trigonal Pb2SnS2Te (P3m1, no. 156) by GGA-PBE → calculated width of the largest electronic gap close to E_F 0.311 eV, calculated HOMO-LUMO energy gap ΔE_HL 0.311 eV
tetragonal CuAlCr4S8 (I-4m2, no. 119) by PBE0 → calculated width of the largest electronic gap close to E_F 2.238 eV, calculated HOMO-LUMO energy gap ΔE_HL 2.238 eV, largest atomic spin magnetic moment 2.826 Bohr magnetons; vs experiment: CuAlCr4S8 (orthorhombic distorted breathing pyrochlore, Imm2): ordered moment 2.2 μB (for Cr, 2 K, powder neutron diffraction)
Sc5GaN6 (P-3m1), neutral Sc vacancy (site 3 of 3), 48-atom cell by GGA-PBEsol → calculated width of the largest electronic gap close to E_F 0.571 eV, calculated HOMO-LUMO energy gap ΔE_HL 0.000 eV
orthorhombic Sc3InN4 (Cmmm, no. 65), carbon substitutional on nitrogen (C_N) (next to 1 In and 5 Sc), 6.25% C by HSEsol → calculated width of the largest electronic gap close to E_F 1.157 eV, calculated HOMO-LUMO energy gap ΔE_HL 0.000 eV
rhombohedral MgZnSn2O6 (R3, no. 146), neutral magnesium antisite on the zinc site (Mg_Zn), 40-atom cell by HSE06@PBE → calculated width of the largest electronic gap close to E_F 3.644 eV, calculated HOMO-LUMO energy gap ΔE_HL 3.644 eV
trigonal GaAlN2 (P3m1, no. 156), tin substitutional on gallium (Sn_Ga) (site 1 of 2), 25% Sn by GGA-PBEsol → calculated width of the largest electronic gap close to E_F 0.866 eV, calculated HOMO-LUMO energy gap ΔE_HL 0.000 eV
orthorhombic In3P2As (Pmm2, no. 25) by HSE06 hybrid DFT → calculated width of the largest electronic gap close to E_F 1.024 eV, calculated HOMO-LUMO energy gap ΔE_HL 1.024 eV
monoclinic SiGe5N8 (Pm, no. 6), neutral oxygen at an interstitial site (O_i), 28-atom cell by GLLB-SC → calculated width of the largest electronic gap close to E_F 3.395 eV, calculated HOMO-LUMO energy gap ΔE_HL 3.395 eV
trigonal CaMg2As2 (P-3m1, no. 164), silicon substitutional on arsenic (Si_As), 1 in 12 by HSE06 hybrid DFT → calculated width of the largest electronic gap close to E_F 1.539 eV, calculated HOMO-LUMO energy gap ΔE_HL 0.000 eV
4H-ZnS (P63mc) by r2SCAN+rVV10 → calculated width of the largest electronic gap close to E_F 2.688 eV, calculated HOMO-LUMO energy gap ΔE_HL 2.688 eV; vs experiment: band gap 3.85 eV (4H)
c-In2O3, neutral interstitial oxygen (O_i), 40-atom cell by GGA-PBE → calculated width of the largest electronic gap close to E_F 0.560 eV, calculated HOMO-LUMO energy gap ΔE_HL 0.560 eV; vs experiment: undoped In2O3 (cubic, Ia-3): band gap 2.8 eV (direct)
Si, neutral oxygen at an interstitial site (O_i), 54-atom cell by GGA-PBE → calculated width of the largest electronic gap close to E_F 0.681 eV, calculated HOMO-LUMO energy gap ΔE_HL 0.681 eV; vs experiment: undoped Si (diamond structure, Fd-3m): band gap 1.1 eV (0 K)